DFT results

Crystal	Space group	System	Theory	Remark	net magnetization [μ_B/atom]	experiment
intermetallic W4Co	I4/m	-	PBEsol	-	0.33	-
Sr2FeRuO6 (strontium iron ruthenium oxide)	Fm-3m	-	PBEsol+U	-	0.71	-
Fe2Co4ZnSi (iron cobalt zinc silicide)	P4/nmm	2 + 2 superlattice	r2SCAN	-	1.32	-
MnRhCoGa	F-43m	-	HSE06	-	1.27	MnRhCoGa (alloy, Fm-3m): saturation moment per atom = 0.8475 μB (5 K, SQUID magnetometry)
intermetallic FeNi2	P-3m1	-	LDA	-	1.22	FeNi2 (alloy, Fm-3m): saturation moment per atom = 1.444 μB (2 K, SQUID)
MnOF2	P4/mmm	-	r²SCAN+rVV10	-	0.75	-
HfTiCo2Pd2In2	P4mm	1 + 1 superlattice	PBEsol	-	0.14	-
Mn2VSi (manganese vanadium silicide)	F-43m	-	PBEsol+SOC	doubtful	0.25	-
intermetallic Ti2AgAu	Pmm2	3 + 3 superlattice	HSE06	-	0.75	-
CrMnAs2 (chromium manganese arsenide)	Pmn21	-	HSE12	-	1.63	-
U2AsPS2	P4/nmm	2 + 2 superlattice	LDA	-	0.67	-
CrMnO4	Cmcm	-	r²SCAN+rVV10	not the ground state	0.83	Mn0.5Cr0.5O2 (alloy, orthorhombically distorted rutile, CaCl2 type, Pnnm): saturation moment per atom = 0.107 μB